formula, space group, theory, average volume per atom [Å³ per atom], observed
BaZnF5, "Immm, orthorhombic", DFT (r2SCAN), 17.9, -
Mg3MnTe4, "P-4m2, tetragonal", r²SCAN+rVV10, 32.8, -
Li8N2Te, I41md, DFT (r2SCAN), 11.9, -
RbSn2Cl5, I4/mcm, r²SCAN+rVV10, 28.0, -
PbV2O6, "C2/m, monoclinic", r²SCAN+rVV10, 13.7, -
Zn2VN3, "Cmc21, orthorhombic", DFT (r2SCAN), 11.5, -
Hg5TeS4, P3m1, r²SCAN+rVV10, 27.3, -
Bi2Se2S, "R3m, rhombohedral", r²SCAN+rVV10, 28.1, -
melilite-type Y2Be2GeO7, -, DFT (r2SCAN), 10.9, volume 10.94 Å³/atom (diffraction)
MgZn2Se3, "Cc, monoclinic", DFT (r2SCAN), 23.9, -
hexagonal WC, "P-6m2, hexagonal", DFT (r2SCAN), 10.4, volume 10.38 Å³/atom (diffraction)
W2MoSe6, "P-6m2, hexagonal", r²SCAN+rVV10, 21.3, -
K2Pd3S4, "Fddd, orthorhombic", DFT (r2SCAN), 23.5, -
ZnZrNb2O8, "P2, monoclinic", DFT (r2SCAN), 11.7, -
Ba2Mn2OSe2F2, "I4/mmm, tetragonal", DFT (r2SCAN), 19.9, -
BiInS3, "Ama2, orthorhombic", r²SCAN+rVV10, 25.1, -